Simulation summary

Calculations on V3MoO6 (vanadium molybdenum oxide) in R3 with r2SCAN+U yield a net moment of 0.00 μB/atom.

With r2SCAN+rVV10, we obtain for InGaO3 II an electrons' distance to the next band at their edge of 2.38 eV, a holes' least distance to the next band, among the states near their edge of 0.02 eV, a hole mass in the lightest direction of 1.50 mₑ, a hole mass in the heaviest direction of 4.08 mₑ, a distance from the holes' edge to the other spin's of 0.00 eV and a holes' distance to the next band at their edge of 0.30 eV.

With r2SCANh, we obtain for YWN2 (yttrium tungsten nitride) in P-1 a net moment of 0.00 μB/atom.

With r2SCAN, we obtain for a (20-1)-oriented surface of La-Co-Sn compound La4Co2Sn5 in C2/m (remark: on (20−1), O next to La, H to Co and La) an energy of H2O's fragments side by side in r2SCAN of -2.37 eV.

Calculations on the (001) surface of Ti8NiZn3 in P4/mmm (another cut, no spin) with r2SCAN yield a surface energy of 1.80 J/m2.

With r2SCAN, we obtain for LaVN3 in P1 a bulk modulus of 130 GPa.

With r2SCAN+U, we obtain for ZnNiW2O8 (zinc nickel tungsten oxide) in P2/c (remark: the magnetic order is undecided) a largest atomic moment of 1.71 μB, a magnetisation of 0.18 T and a lead of parallel spins over the best other order of 0.0 meV per magnetic atom.

Calculations on LuTiO3Br in C2/m with HSE06 yield a net moment of 0.00 μB/atom.

Calculations on the point defect V_Hf (q = 0) in NaCuHf2Se5 (sodium copper hafnium selenide) in Cmcm with r2SCAN+rVV10 (remark: unsure) yield a change of the net moment by a vacancy of 0.00 μB.

With HSE06, we obtain for Ce2Y2O7 (cerium yttrium oxide) in Fd-3m a calculated least direct gap of 3.50 eV.

In the lab, ZrMo2O8 (C2/c) shows a volume of 13.00 Å³/atom (diffraction). Calculations on ZrMo2O8 (zirconium molybdenum oxide) in C2/m with rev-vdW-DF2 yield a volume of 15.9 Å³/atom.

Calculations on a (0001)-oriented surface of Zr2AsTe2 in R-3m with vdW-DF3-opt2 yield a work function of 5.14 eV.

Calculations on a dilute solid solution of strontium in YHfN2 (yttrium hafnium nitride) in R-3m with r2SCAN yield a heat of solution of Sr of -0.23 eV, a heat of solution of Sr at saturation of 0.41 eV and a change of volume by one atom of Sr of 4.7 Å³.

Calculations on a (110)-oriented surface of G-phase Hf6Ni16Ge7 with RPBE (remark: on the Hf2Ni8Ge3 side of (110), O next to Hf, H to Hf and Ni) yield a barrier to splitting adsorbed H2O in RPBE of 0.27 eV and a transition-state energy for splitting H2O in RPBE of -0.53 eV.

With r2SCAN, we obtain for Al2Si2O7 in C2/c a depth of the self-trapped hole's level of 2.47 eV and a hole self-trapping energy of 0.947 eV.

With r2SCAN, we obtain for a (110)-oriented surface of CsGaO2 (cesium gallium oxide) in Fd-3m a surface energy of 0.75 J/m2.

Calculations on KCuTiTe3 (potassium copper titanium telluride) in P2_1/m with HSE06 yield a calculated band gap of 0.24 eV.

With r2SCAN, we obtain for Fe6CoGe (iron cobalt germanide) in P4/mmm a density of 8.16 g/cm³, an energy above competing phases of 31 meV/atom, a cohesive energy of 4.65 eV/atom and a states at Fermi level of 0.56 per eV per atom.

Calculations on a neutral O vacancy in CaIr2O6 in P-31m with HSE06 yield a change of the net moment by a vacancy of 0.00 μB.

With PBEsol, we obtain for V2Al5Ge5 (vanadium aluminum germanide) in Cmcm a shear modulus of 68 GPa and a Young's modulus of 167 GPa.

Calculations on hR24-WB3 in R-3m with r2SCAN+rVV10 yield a shear modulus of 256 GPa and a Young's modulus of 600 GPa.

Experiment gives LaCuO3 (R-3c) a volume of 11.54 Å³/atom (diffraction). Calculations on LaCuO3 in R-3c with r2SCAN+rVV10 yield a volume of 11.4 Å³/atom.

With r2SCAN+rVV10, we obtain for Sb(TeO3)Cl in Pnma a density of 5.08 g/cm³, an energy above competing phases of -15 meV/atom and a cohesive energy of 3.79 eV/atom.

Measurements on Na3AsS3 (P213) find a volume of 22.45 Å³/atom (diffraction). With r2SCAN+rVV10, we obtain for Na3AsS3 in P213 a volume of 21.7 Å³/atom.

With r2SCAN+U, we obtain for Mn2V3O8 (manganese vanadium oxide) in C2/m an energy of formation of -2.35 eV/atom.

With r2SCAN, we obtain for a (110)-oriented surface of Rb-Ag-Cd compound RbAg3Cd2 in Cmcm an adsorption energy of H2O by r2SCAN of -0.56 eV, an adsorption energy of NH3 by r2SCAN of -0.40 eV and an adsorption energy of H2O less that of NH3 by r2SCAN of -0.162 eV.

Calculations on the (131) surface of TbNiGe2 in Cmcm (no spin) with PBEsol yield a surface energy of 1.19 J/m2.

Calculations on Ba2ZnGe2O7 in P-42_1m with r2SCAN+rVV10 yield a density of 5.15 g/cm³, an energy above competing phases of -26 meV/atom and a cohesive energy of 5.27 eV/atom.

With r2SCAN, we obtain for the Na-Sr compound Na8Sr in I4/mmm a density of 1.25 g/cm³, an energy above competing phases of 23 meV/atom, a cohesive energy of 1.14 eV/atom and a states at Fermi level of 0.56 per eV per atom.

With r2SCAN, we obtain for a (105)-oriented surface of ZrNi2Si2 (zirconium nickel silicide) in I4/mmm (without spin polarization) a surface energy of 2.09 J/m2.

With r2SCAN, we obtain for SrCu9Si2 (strontium copper silicide) in I4_1/amd a volume of 13.7 Å³/atom.

Calculations on the point defect P_Se in K2SnSe2 (potassium tin selenide) in P2_1/c with the study of a defect (r2SCAN+rVV10, against HSE06's band edges, with one trapped carrier's self-interaction removed) yield a defect's formation energy in mid-gap, under the growth that favours it of 0.46 eV and a defect's formation energy in mid-gap on its cheapest site, under the growth that favours it of 0.46 eV.